Cd3ZnSeTe3 in R3m by DFT-HSE06 -> calculated minimum direct band gap 1.298 eV
wurtzite InAs in P63mc, -1.6% uniaxial strain along [0001] by SCAN0 -> calculated minimum direct band gap 1.419 eV; vs measured: InAs (wurtzite, P63mc): band gap 0.44 eV (nanostructure, 300 K, polarized photocurrent spectroscopy)
SO2 in P212121, +4.5% shear strain between [001] and [010] by HSE06+BSE -> ground-state direct-exciton binding energy 3.632 eV, energy of the lowest optically active exciton 3.302 eV
hydrogen in Pa-3, pressurized to 1 GPa by HSE06+D3 -> average nearest-neighbor distance 0.744 angstrom, shortest H–neighbor distance in the first coordination shell 0.744 angstrom, first-shell H bond distance (max.) 0.744 angstrom
HfSn2 in I4/mmm, on the lattice of NbSn2 by r²SCAN+rVV10+SOC -> mean density of states in a window of roughly ±0.2 eV centred on E_F 0.748 states/eV per atom, average band velocity magnitude at E_F 5.502 10⁵ m/s
Mg2Bi2S4IBr in Cm by DFT-PBEsol -> static relative permittivity 25
Zr2TiHfN4 in P3m1 by vdW-DF3-opt2 -> cell volume per atom 11 Å³ per atom
B19 MoRh in Pmma, -1.2% uniaxial strain along [010] by DFT-r2SCAN -> cell volume per atom 14 Å³ per atom
Pt2AlGaGe2 in P-4m2 by r²SCAN+SOC (remark: doubtful) -> mean density of states in a window of roughly ±0.4 eV centred on E_F 0.342 states/eV per atom
wurtzite zinc(II) oxide in P63mc by HSEsol -> calculated E_gap 2.4 eV; vs measured: band gap 3.4 eV (wurtzite, 300 K)
NbRh2Al3 in P4/mmm, (001) in-plane biaxial strain of +1% by DFT-HSE06 -> mean density of states in a window of roughly ±0.2 eV centred on E_F 0.332 states/eV per atom, strain energy per atom 2.760 meV/atom, average in-plane normal stress (+ tensile, − compressive) 3.156 GPa
ScPdAgZn in F-43m by DFT-PBEsol (remark: without LO-TO splitting) -> highest optical phonon frequency at Γ 230 1/cm
Pd3In2 in I4/mmm by DFT-r2SCAN -> mean density of states in a window of roughly ±0.2 eV centred on E_F 0.327 states/eV per atom
Li2InO2F in P-3m1 by DFT-r2SCAN -> cell volume per atom 10 Å³ per atom
ScAlN2 in P-3m1 by DFT-r2SCAN -> calculated E_gap 0.6 eV
MgYAu2Cd2 in P-3m1, (0001) in-plane biaxial strain of +0.5% by DFT-HSE06 -> calculated E_gap 0.0 eV